C5H5AgN2O4 (C2/c): theory against experiment

Volume
- calculated, r2SCAN+rVV10: 9.95 Å³/atom
- lab: 10.71 Å³/atom (296 K, diffraction)